Calculated properties

According to SCAN, YCuTe2 (P-3m1) has a calculated minimum vertical band gap of 0.789 eV. According to WC, Sc2RuCo (Fm-3m) has an average volume per atom of 15.3 Å3/atom. According to MACE-MPA-0 (machine-learned potential), TaCo5 (Cmmm) (remark: without LO-TO splitting) has a highest Γ-point phonon frequency of 240 cm^-1. At the RPA@r²SCAN level, SrOF (C2/m) shows a formation enthalpy of -3.17 eV/atom. According to r2SCAN meta-GGA, Ga2BN2P (Imm2) (uniaxial [001] strain of +1%) has a frequency of the lowest Γ-point optical mode (negative values denote imaginary frequencies) of 180.4 cm^-1, an average κ_L at 300 K of 80.01 W m⁻¹ K⁻¹ and a direction-averaged lattice contribution to the thermal conductivity at 300 K with every element isotopically pure of 85.39 W m⁻¹ K⁻¹. At the evGW@r²SCAN level, Al4NP3 (P-4m2) shows a calculated minimum vertical band gap of 2.287 eV. When LaInO3 (Pnma) is measured, the volume is 13.97 Å³/atom (295 K, diffraction). At the r²SCAN+SOC level, LaInO3 (P63/mmc) shows an average volume per atom of 15.7 Å3/atom. According to DFT (PBEsol), Ca4ZnCdAs4 (Cm) has a unit-cell edge length a of 16.00 Å, a cell parameter along the b axis of 4.226 Å, a c-axis length of 7.050 Å, a calculated density of 4.445 g/cm3, an avg. NN distance r_NN of 2.718 Å and a conventional unit cell angle β of 91.03 °.